At the vdW-DF-cx level, the thallium tantalum selenide Tl$_{3}$TaSe$_{4}$ [I$\bar{4}$3m, No. 217] shows a calculated smallest direct band-gap energy E$_{g}$,dir of 2.04 eV.
At the r²SCAN+U+rVV10 level, the cesium copper vanadium chloride Cs$_{2}$CuVCl$_{6}$ [P$\bar{3}$m1, No. 164] shows a ΔE$_{f}$ of -1.7 eV/atom.
According to r²SCAN, the (110) facet of α-MoSi$_{2}$ [I4/mmm, No. 139] has a workfunction of 4.1 eV. Experiment gives MoSi2 (I4/mmm) a work function of 4.73 eV.
According to GGA-PBE, Lu$_{3}$BO$_{6}$ [Cmc2$_{1}$, No. 36] has a total magnetic moment per atom of 0.0 μ_B/atom.
According to r²SCAN, the Pt-Zr-Al compound Pt$_{2}$ZrAl [P6$_{3}$/mmc, No. 194] has a cell volume per atom of 17 A^3/atom.
At the r²SCAN+U level, MnAs [P63/mmc] shows a cell volume per atom of 19 A^3/atom. Experiment gives MnAs (Pnma) a volume of 16.73 Å³/atom (diffraction).
According to r²SCAN, the Co-Ir-Pt compound Co$_{2}$IrPt$_{2}$ [P4$_{1}$2$_{1}$2, No. 92] has a ΔE$_{f}$ of 0.0 eV/atom.
According to r²SCAN+rVV10, PaOF3 [Cmmm] has a calculated bandgap energy of 3.7 eV.
According to r²SCAN, the barium cobalt zinc arsenide Ba$_{4}$CoZnAs$_{4}$ [P$\bar{1}$, No. 2] has a total magnetic moment per atom of 0.0 μ_B/atom.
According to r²SCAN+D4, CuSi$_{2}$O$_{5}$ [Cmc2$_{1}$, No. 36] has a density of 3.17 g cm⁻³.
According to r²SCAN, the Na-Ba-Ag compound NaBa$_{2}$Ag$_{6}$ [P6/mmm, No. 191] has a B$_{0}$ of 39 GPa.
At the r²SCAN+rVV10 level, Pb$_{2}$BrCl$_{3}$ [Pmc2$_{1}$, No. 26] shows a ΔE$_{f}$ of -1.3 eV/atom.
At the r²SCAN level, double perovskite NaLaMgWO$_{6}$ [C2/m, No. 12] shows a calculated bandgap energy of 3.6 eV.
According to r²SCAN+rVV10, NaGaSe$_{2}$S$_{2}$ [P1, No. 1] has a density of 3.63 g cm⁻³ and a cohesive energy E$_{c}$ of 3.19 eV/atom.
At the r²SCAN level, the lanthanum platinum silicide La$_{2}$PtSi$_{2}$ [Cmcm, No. 63] shows a cell volume per atom of 24 A^3/atom.
According to r²SCAN+D4, the bismuth aluminum bromide BiAlBr$_{6}$ [C2/m, No. 12] has a ΔE$_{f}$ of -1.0 eV/atom.